DFT results

| Formula | Symmetry | System | Theory | Remark | Calculated E_gap [eV] | lab value |
|---|---|---|---|---|---|---|
| MnBi2Te4 | - | isolated sheet, +2% biaxial strain in its plane | GGA-PBE | - | 0.62 | - |
| MnFe2 | Cmme | - | GGA-PBEsol | - | 0.00 | - |
| Si3H | P-3m1 | -1% biaxial strain in the (0001) plane | TASK | - | 1.40 | - |
| SiC4 | R3m | +2% biaxial strain in the (0001) plane, other dimensions held | GFN1-xTB (tight binding) | - | 1.24 | - |
| trigonal Se | - | - | r2SCAN+D3(BJ) | - | 0.66 | band gap 1.8 eV (hexagonal selenium, quoted experimental value) |
| Ge2SiC | P-4m2 | +1% biaxial strain in the (001) plane | GGA-PBEsol | - | 0.00 | - |
| GaAlBi2 | P3m1 | on the lattice of GaAlSb2 | AM05 | - | 0.00 | - |
| FeCo3Ni3Ge | P4mm | - | r2SCAN meta-GGA | - | 0.00 | - |
| Y3AlN4 | I4/mmm | Immm order with 50% unlike pairs | WC | - | 0.37 | - |
| Al2PAs | R3m | +2.25% biaxial strain in the (11-20) plane, other dimensions held | HSE06@PBE | - | 1.99 | - |
| NiSi2 | Fm-3m | -3% uniaxial strain along [001], other dimensions held | GGA-PBE | - | 0.00 | - |
| PdTi2GeSi2 | P4mm | at 4 GPa | r2SCAN meta-GGA | - | 0.00 | - |
| ZrSi2O6 | C222 | at 2 GPa | PW91 | - | 5.22 | - |
| HfSiO4 | Pmma | on the lattice of GeSiO4 | GGA-PBEsol | - | 4.78 | unstrained HfSiO4 (amorphous): band gap 6.0 eV |
| BaSb2 | Pa-3 | - | r2SCAN meta-GGA | - | 0.00 | - |
| Ge2N2O | Cmc21 | - | GGA-PBEsol | - | 2.44 | - |
| Zr3Si5C8 | P-4 | +1.5% biaxial strain in the (100) plane | HSE06@PBE | - | 1.14 | - |
| In3GaAs3Sb | Pm | - | HSE06 hybrid DFT | doubtful: the step to a band edge, which was taken from another method's bands, may not hold here | 0.00 | - |
| GeSi5 | P-6m2 | - | GGA-PBEsol | - | 0.26 | - |
| 10H-SiC | P3m1 | - | PBE0@PBE | - | 3.58 | SiC (6-layer polytype, P63mc): band gap 3.02 eV (optical) |
| InSe | - | isolated sheet, +1% biaxial strain in its plane | GLLB-SC | - | 2.24 | - |
| AlB4N4P | R3m | - | r2SCAN meta-GGA | - | 0.00 | - |
| TiPtSe2Te2 | P-3m1 | at 2 GPa | DFT-LDA | - | 0.00 | - |
| CsLiPb2Cl6 | P4/mmm | at 3 GPa | DFT-LDA | - | 1.69 | - |
| AlTaO4 | Cmc21 | -0.75% biaxial strain in the (001) plane | GGA-PBEsol | - | 3.45 | - |
| cubic double perovskite Ba2MgWO6 | - | - | GGA-PBE | - | 2.92 | - |
| Li2TaNbO6 | R-3 | - | PBE0@PBE | - | 5.40 | - |
| WPt6Al6 | Cm | -3% biaxial strain in the (001) plane, other dimensions held | AM05 | - | 0.00 | - |
| tetragonal PbTiO3 | P4mm | +2.4% uniaxial strain along [100] | GW (G0W0@PBE) | - | 3.56 | - |
| Mg4SnGeSi2O12 | P1 | -1% biaxial strain in the (100) plane | DFT-LDA | - | 2.89 | - |
| Cd3InGaO6 | R3m | - | GGA-PBE | - | 0.00 | - |
| W3MoSe4Te4 | Pm | +2.4% uniaxial strain along [100], other dimensions held | rev-vdW-DF2 | - | 0.77 | - |